NaLi2AcBi2 in P-3m1; PBEsol; E_form: -0.72 eV atom⁻¹
WRu8 in I4/mmm, +1.5% [001]/[110] shear strain; r2SCAN; density of states N(E) averaged over approximately EF ± 0.2 eV: 1.044 states/eV per atom; ΔE vs. the undeformed cell: 2.264 meV/atom; shear stress component: 3.517 GPa
Fe2Ni3Ge in P-3m1, pressurized to 3 GPa; PBEsol; length of lattice vector a: 3.951 Å; lattice parameter c: 9.802 Å; calculated density: 9.034 g cm⁻³; ⟨dNN⟩: 2.344 Å; distance from iron to the closest atom in its first coordination shell: 2.309 Å; longest Fe–neighbour distance in the first coordination sphere: 2.681 Å
Hf3Zr5Zn2 in Amm2; PBEsol; calculated energy band gap: 0.00 eV
HfCoGe in Pnma; PBEsol; density of states N(E) averaged over approximately EF ± 0.4 eV: 0.700 states/eV per atom
Sc3Ni2Hg in P4/mmm; PBEsol; bulk modulus K: 106 GPa
Ag7Tl in Fm-3m; r2SCAN; calculated density: 10.95 g cm⁻³; ⟨dNN⟩: 2.952 Å; length of lattice vector a: 8.349 Å; mean distance between the thallium site and the 12 closest atoms: 2.952 Å
CsNa2PO4 in I-42m; HSE06; calculated energy band gap: 5.70 eV
Hf2SnGeO8 in Pmmm; r2SCAN; E_form: -2.83 eV atom⁻¹
TiGeO4 in Cm; DD-r2SCANH; calculated energy band gap: 4.76 eV
ZrMn2Pd9 in P4/mmm, under uniaxial strain of +2.4% in the [100] direction, other dimensions fixed; PET-OMat-S (machine-learned potential); ΔE vs. the undeformed cell: 5.043 meV/atom; stress along the uniaxial loading direction (positive for tension): 4.337 GPa
HfZrVS6 in P3m1; rev-vdW-DF2; mean atomic volume: 20.5 Å^3/atom
SnCd2S2Se in I4mm; SCAN+rVV10; density of states N(E) averaged over approximately EF ± 0.2 eV: 0.116 states/eV per atom
V2Ir in Fd-3m; MACE-MPA-0 (machine-learned potential); E_form: -0.27 eV atom⁻¹
Hg4ZnSeTe4 in R3m; PBE0-1/3; calculated smallest direct gap: 1.001 eV
PuI3 (plutonium(III) iodide), free-standing 2D crystal; r2SCAN; E_form: -1.63 eV atom⁻¹
Ti2HgBr4 in C2/m; TM (remark: doubtful: the gap is so narrow that the bands may be inverted); hole conductivity effective mass (directional harmonic mean): 1.239 m_0
Zr2Ta3NbN2 in P4mm; PET-OMat-S (machine-learned potential); bulk modulus K: 191 GPa
LiBa2AgP2 in P-6m2; LC-ωPBE; calculated energy band gap: 5.39 eV
Mg2HgZnSeTe3 in Pmm2; HSE06; calculated energy band gap: 1.77 eV
Mg4Zn3O7 in R-3m, -2% isotropic strain within the (0001) plane; PBEsol; hole conductivity effective mass (directional harmonic mean): 1.161 m_0; ΔE vs. the undeformed cell: 9.206 meV/atom; mean in-plane stress σ∥ (positive = tensile): -7.825 GPa
K2Li4UO6 in P-3m1; GAM; mean atomic volume: 14.4 Å^3/atom; vs measured: volume 13.64 Å³/atom (diffraction)
RbBrI6 in R-3m; DD-RSH-CAM (remark: doubtful); real part of the complex refractive index at 589 nm: 2.690; k at 589 nm: 0.000
RaAg2SiSe4 in I222; PET-MAD-S 1.6 (machine-learned potential) (remark: doubtful: it relaxed to a cell whose proportions differ from the given one's by over 8%); Voigt–Reuss–Hill shear modulus: 14.65 GPa; polycrystalline Young's modulus (Hill): 39.44 GPa; Poisson's ratio (Voigt–Reuss–Hill average): 0.346; longitudinal sound velocity vl (polycrystalline): 3.248 km s⁻¹; S-wave velocity of the polycrystalline material: 1.576 km s⁻¹; θD from elastic constants: 174.4 K
CsZnAlP2 in C2/m; PBEsol; E_form: -0.49 eV atom⁻¹
ordered Rb0.8K0.2H in R-3m; SevenNet-0 (machine-learned potential); Voigt–Reuss–Hill shear modulus: 6.83 GPa; polycrystalline Young's modulus (Hill): 17.75 GPa; elastic stiffness coefficient c11: 23.71 GPa; elastic stiffness coefficient c12: 10.42 GPa; elastic stiffness coefficient c13: 10.48 GPa; elastic stiffness coefficient c33: 22.38 GPa
Sc2CoGaGe in C2/m, -4.5% uniaxial deformation along [100]; BEEF-vdW; density of states N(E) averaged over approximately EF ± 0.2 eV: 0.669 states/eV per atom
Ti6NiS2 in P-62m; r2SCAN; density of states N(E) averaged over approximately EF ± 0.2 eV: 0.496 states/eV per atom
KMn2F7 in Cmmm; r2SCAN; density of states N(E) averaged over approximately EF ± 0.2 eV: 0.071 states/eV per atom; near-EF spin polarization: 100 %; largest on-site spin moment: 3.446 μB
TaWCo3Cu in R3m; LDA; total magnetic moment per atom: 0.00 μ_B/atom
CoPd2PtS6 in R-3, cell parameters taken from CoPd2PtSe6; MGGAC; density of states N(E) averaged over approximately EF ± 0.2 eV: 0.558 states/eV per atom
Pb2CdSnSe2S2 in Pm; MS-B86bl; calculated energy band gap: 0.00 eV